As measured, bulk Mo0.5W0.5S2 (alloy, 2H, P63/mmc) has a smallest direct gap of 1.94 eV (80 K, reflectance spectroscopy). A 2D sheet of orthorhombic WMoS4 (space group Pmmn) (1 layer) was studied in HSE06@PBE, where its calculated lowest direct bandgap equals 2.374 eV.
Within PBE, Ta replacing Zr in tetragonal SiZrO4 (space group I-4m2) (under -3.6% of biaxial strain in the (001) plane (on the ordered crystal's own axes), 1 in 5) is found to have a cell spin magnetic moment of 0.999 μB.
Cs2Rb2IrCuC4 (space group P3m1) was studied in MACE-MPA-0 (machine-learned potential), where its heat of formation equals 0.10 eV atom⁻¹.
Cd3CoSeS3 (space group Amm2) was studied in optB88-vdW (remark: doubtful: it includes the strain energy of another functional's geometry), where its excess enthalpy over a mechanical mixture of Amm2 Cd3CoS4 and Amm2 Cd3CoSe4 equals 13.90 meV atom⁻¹.
Within PBE, the (010) face of orthorhombic Zr3WRu2Si3 (space group Amm2) (5.9 Å film) is found to have a WF of 3.91 eV.
The (110) face of B1 PbSe (8.6 Å film) was studied in PET-OMAD-S (machine-learned potential), where its surface energy γ equals 0.33 J/m^2.
orthorhombic Zr2TaTiSi8 (space group C222) was studied in PET-OMat-S (machine-learned potential), where its transverse wave speed cT in a polycrystalline solid equals 4.222 km/s and its θD from the mean sound velocity equals 556.0 K.
orthorhombic Mg3ZnTeSe3 (space group Imma) was studied in r2SCAN, where its average distance from Se to its 6 nearest neighbors equals 2.789 Å.
A neutral vacancy on the Sb sublattice (site 2 of 4) in monoclinic Sb4SSe3I4 (space group Pm) (24-atom cell, from the pure elements) was studied in SevenNet-0+D3(BJ) (machine-learned potential), where its defect formation energy equals 1.64 eV.
The (001) face of tetragonal Nb4N5 (space group I4/m) (6.4 Å film) was studied in PET-OMat-S (machine-learned potential), where its surface energy γ equals 1.04 J/m^2.
orthorhombic NbW2MoSe8 (space group Imm2) was studied in PBE+D3(BJ), where its heat of formation equals -0.65 eV atom⁻¹.
Within WC, a (0001) thin film of Fe3Ni2 (about 8 Å thick ({111} on the underlying cubic axes), with W for the outermost Fe) is found to have a N(E) within ~0.2 eV of EF of 1.115 states/eV per atom, a DOS spin polarization near EF of -18.96 % and a largest local spin magnetic moment μ_spin of 2.396 μB.
In the lab, GaSe (phase not stated) shows an electron affinity of 3.35 eV. A 2D sheet of 2H β-GaSe (2 layers) was studied in r²SCAN+D3(BJ), where its electron affinity equals 3.77 eV.
Within revTPSS, trigonal Ge3Si5 (space group P3m1) is found to have a calculated maximum bandgap in the neighbourhood of the Fermi energy of 0.320 eV and a calculated energy separation between the highest filled and lowest empty states of 0.320 eV.
monoclinic Al3B5As8 (space group Cm) was studied in PBE+D3(BJ), where its N(E) within ~0.4 eV of EF equals 0.090 states/eV per atom.
Within PBE, trigonal Mg2Sb3 (space group P-3m1) is found to have a N(E) within ~0.2 eV of EF of 0.342 states/eV per atom.
orthorhombic SnGe2SiO8 (space group Cmm2) was studied in PBEsol, where its G_VRH equals 130.0 GPa and its VRH-averaged elastic modulus E equals 328.7 GPa.
A 2D sheet of monoclinic MgP2TiS6 (space group C2) (2 layers) was studied in r2SCAN (remark: not the ground state; doubtful: it includes the strain energy of another functional's geometry), where its cleavage energy Ecl equals 0.00 J/m^2.
A neutral vacancy on the O sublattice in tetragonal MgO (space group I4/mmm) (under -1.2% of biaxial strain in the (001) plane, 32-atom cell, Mg-rich) was studied in MACE-MPA-0 (machine-learned potential), where its defect formation energy equals 1.92 eV.
Within vdW-DF2, a 2D sheet of Al3GaTe2Se2 (remark: doubtful) is found to have an E_vac − E_VBM of 5.15 eV.
Within vdW-DF, a neutral Te-on-Sc antisite in a sheet of ScGeSbTe4 (28-atom cell, from the pure elements) (remark: doubtful: it includes the strain energy of another functional's geometry) is found to have a defect formation energy of 3.36 eV.
Within LDA, the (001) face of monoclinic CuAu2 (space group C2/c) (9.1 Å film) (remark: doubtful: it includes the strain energy of another functional's geometry) is found to have a surface energy γ of 1.54 J/m^2.
Within PBEsol, monoclinic Ta3Nb2 (space group C2/m) (remark: doubtful: it includes the strain energy of another functional's geometry) is found to have a heat of formation of 0.01 eV atom⁻¹.
Within PBE, the (110) face of AlSb (19.6 Å film) (remark: doubtful: it includes the strain energy of another functional's geometry) is found to have a surface energy γ of 0.55 J/m^2.